ZnHgSeTe [R3m, #160] by PBE => formation enthalpy -0.32 eV atom⁻¹
rhombohedral BiFeO3 [R3c] by r²SCAN => formation enthalpy -1.48 eV atom⁻¹
YAgTe2 [P-421m, #113], uniaxial strain ε = -1% along [110] by PBEsol => E(ε) − E(0) 0.569 meV/atom, uniaxial normal stress (compression negative) -0.629 GPa
HfPbGeSiO8 [P-1, #2] by HSE06@PBE => computed Eg (direct) 2.856 eV
Sr2HfSnO6 [I4/m, #87], uniaxial strain ε = +1% along [110] by SevenNet-0+D3(BJ) (machine-learned potential) => E(ε) − E(0) 0.913 meV/atom, uniaxial normal stress (compression negative) 2.132 GPa
L10 NiCu [P4/mmm], +3% biaxial strain in the (100) plane by PET-OMAD-S (machine-learned potential) => E(ε) − E(0) 19.09 meV/atom, mean biaxial stress (tension positive) 9.187 GPa
Ga4PAs2Sb [P1, #1], P1-type order, 60% pairs of dissimilar atoms by PET-OMat-S (machine-learned potential) => energy per atom referenced to the Cm atomic arrangement -0.105 meV/atom
ordered Hf0.5Zr0.5N [P4/mmm, #123], (001) biaxial strain, ε = +0.8% by PBEsol => length of lattice vector a 3.227 Å, c lattice constant 4.507 Å, calculated density 10.54 g/cm³, average nearest-neighbor distance 2.253 Å, shortest N–X distance (X in the first shell) 2.253 Å, maximum first-shell N–neighbour separation r_max 2.282 Å
La2NiTiO6 [P4/mmm, #123], P = 6 GPa by PBE+U => DOS within ~0.2 eV of EF 0.032 states/eV per atom, spin polarisation near the Fermi level 47.11 %, maximum local spin moment 1.804 μ_B [expt.: La2NiTiO6 (P21/c) at ambient pressure: ordered moment = 2.05 μB (for Ni, 1.5 K, neutron powder diffraction)]
B2 NiAl, uniaxial strain ε = +1% along [110] by WC => DOS within ~0.2 eV of EF 0.425 states/eV per atom, Fermi-surface average of vF 6.924 10⁵ m/s
β-Si3N4, (0001) biaxial strain, ε = +2.4% by PBEsol => wavenumber of the lowest-lying optical phonon at the Brillouin zone centre (negative if imaginary) 187.2 cm⁻¹
RuCo4Cu [C2/m, #12], ε = +2.4% along [100], all other strain components zero by PBE => DOS within ~0.2 eV of EF 1.295 states/eV per atom, spin polarisation near the Fermi level -36.82 %, maximum local spin moment 1.587 μ_B, uniaxial normal stress (compression negative) 7.742 GPa